First-principles data

## ScHfIr2 [P4/mmm]
DFT-HSE06 results
remark: doubtful: it includes the strain energy of another functional's geometry
enthalpy of formation: -1.14 eV per atom

## Y3Zn [P4/mmm], Cu_Zn, substitution level 1/8
SevenNet-0 (machine-learned potential) results
energy of substitution: 0.26 eV

## K2SrCd2O4 [C2/m], (010) surface, 7.4 Å film
DFT-PBEsol results
VBM depth below vacuum: 4.01 eV

## Sc3RhNi2Si2Ge [Pm]
DFT-r2SCAN results
R at 589 nm: 45.99 %
refractive index n (λ = 589 nm): 3.312
optical constant k at λ = 589 nm: 2.437
refractive index n (λ = 193 nm): 1.737
optical constant k at λ = 193 nm: 2.017

## (10-11) hexagonal lanthanum(III) oxide surface [P-3m1], thickness t = 11.8 Å
DFT-HSE06 results
average nearest-neighbour interatomic distance: 2.282 Å
distance between the top and bottom atomic planes of the slab: 11.24 Å
shortest interatomic distance: 2.185 Å

## Pd3In [Pm-3m], Co_In, substitution level 1/8
AM05 results
remark: doubtful: it includes the strain energy of another functional's geometry
energy of substitution: 2.71 eV

## Rh6Al2B [Fm-3m]
DFT-PBEsol results
polycrystalline Poisson's ratio ν (Hill average): 0.315
longitudinal sound velocity v_l (polycrystalline): 6.248 km/s
v_t (polycrystal): 3.249 km/s
Debye temperature from elastic constants: 459.8 K

## ordered In0.5Al1.5BAs3 [P1], Si_B (site 1 of 2), substitution level 1/4
DFT-r2SCAN results
remark: doubtful
total spin magnetic moment of the cell: 0.167 μ_B
largest atomic spin magnetic moment: 0.034 μ_B

## Zr2VTe6 [C2/m], sheet, layer number N = 1
r2SCAN+rVV10 results
workfunction: 5.36 eV

## Ti5NbRu6 [Immm], neutral N interstitial, 24-atom cell
DFT-r2SCAN results
mean density of states in a window of roughly ±0.4 eV centred on E_F: 0.402 states/eV per atom

## Ni4In2Sn5Bi [P-42m]
PET-OMat-S (machine-learned potential) results
bulk modulus B_0: 74 GPa

## CuInTe2 [I-42d], Ca substituting for In, 1 in 8
DFT-r2SCAN results
remark: doubtful: the k-mesh, or the interpolation on it, may be too coarse
cell parameter a: 6.276 Å
cell length c: 12.49 Å

## Ni2In3 [P-3m1], Au_Ni, substitution level 1/12
DFT-r2SCAN results
cell parameter a: 4.402 Å
cell length c: 5.349 Å
mean dopant-site bond length (CN = 11): 2.855 Å
volume change per atom: 2.035 %

## UB2 [P6/mmm], (10-11) surface, 11.0 Å film
HISS results
remark: doubtful: it includes the strain energy of another functional's geometry
E_surf: 2.66 J m-2

## two-layer pseudowollastonite (monocalcium silicate)
DFT-HSE06 results
calculated maximum gap around the Fermi energy: 6.541 eV
calculated E_LUMO − E_HOMO: 6.541 eV

## CaMg3Cu3 [P63/m], (0001) surface, 6.3 Å film
SG4 results
remark: doubtful: it includes the strain energy of another functional's geometry
E_surf: 1.03 J m-2

## ZrRh6Ge4 [P-6m2], neutral C_i, relative to the pure elements, supercell of 33 atoms
DFT-HSE06 results
remark: doubtful: it includes the strain energy of another functional's geometry
energy of formation: 1.92 eV

## BaCo2F6 [P-31m]
r2SCAN+rVV10 results
remark: doubtful: it includes the strain energy of another functional's geometry
enthalpy of formation: -2.88 eV per atom

## manganese aluminum [P4/mmm]
mBEEF results
mean density of states in a window of roughly ±0.2 eV centred on E_F: 0.488 states/eV per atom
mean Fermi speed: 4.964 10⁵ m/s
spin polarisation near the Fermi level: -47.20 %
largest atomic spin magnetic moment: 2.636 μ_B
experiment: MnAl (τ, P4/mmm): ordered moment = 1.94 μB (for Mn)

## (10-10) Pt3GeBi5 surface [P31m], thickness t = 11.4 Å
DFT-PBEsol results
remark: doubtful
mean density of states in a window of roughly ±0.2 eV centred on E_F: 0.581 states/eV per atom

## (010) Ba2ZnNAs surface [P21/m], thickness t = 4.1 Å
DFT-r2SCAN results
calculated direct band gap: 1.123 eV

## chalcopyrite magnesium silicon diphosphide [I-42d], Zn_Mg, substitution level 1/8
DFT-PBEsol results
calculated maximum gap around the Fermi energy: 1.155 eV
calculated E_LUMO − E_HOMO: 1.155 eV
experiment: undoped MgSiP2 (chalcopyrite, I-42d): band gap = 2.34 eV (UV-vis-NIR transmittance)

## (110) RbKCdO2 surface [I4mm], thickness t = 11.3 Å
DFT-HSE06 results
calculated energy band gap: 3.02 eV

## ZrPt4HgAu3 [Fmm2]
DFT-PBEsol results
mean density of states in a window of roughly ±0.4 eV centred on E_F: 0.376 states/eV per atom

## PdAuNiSn2 [P3m1]
PET-OMat-S (machine-learned potential) results
remark: without LO-TO splitting
highest Γ-point phonon frequency: 198 cm-1

## (11-20) CoNi3 surface [R-3m], thickness t = 4.9 Å
DFT-r2SCAN results
mean density of states in a window of roughly ±0.2 eV centred on E_F: 0.939 states/eV per atom
spin polarisation near the Fermi level: -70.16 %
largest atomic spin magnetic moment: 2.101 μ_B

## C40 vanadium disilicide
DFT-r2SCAN results
cell parameter a: 4.532 Å
cell length c: 6.321 Å
D_calc: 4.746 g/cm³
average nearest-neighbour interatomic distance: 2.472 Å
shortest interatomic distance: 2.463 Å
experiment: a = 4.572 Å (hexagonal), density = 4.71 g/cm³ (CrSi2 type, X-ray)

## Ga3SiCP3 [Pm]
GLLB-SC results
calculated energy band gap: 0.72 eV

## B2 IrAl [Pm-3m], V substituting for Ir, 1 in 16
DFT-PBEsol results
mean density of states in a window of roughly ±0.4 eV centred on E_F: 0.265 states/eV per atom
spin polarisation near the Fermi level: -18.30 %
total spin magnetic moment of the cell: 2.964 μ_B
largest atomic spin magnetic moment: 2.115 μ_B

## ordered Mg2In2.5Ga0.5 [P4/mmm]
PET-OMat-S (machine-learned potential) results
enthalpy of formation: -0.07 eV per atom

## YSc2Al [P4/mmm], neutral Al-on-Sc antisite, 32-atom cell, from the pure elements
MACE-MPA-0 (machine-learned potential) results
energy of formation: -0.43 eV

## (010) Rb2Se5 surface [C2/m], thickness t = 21.2 Å
revTPSS results
E_vac − E_CBM: 3.32 eV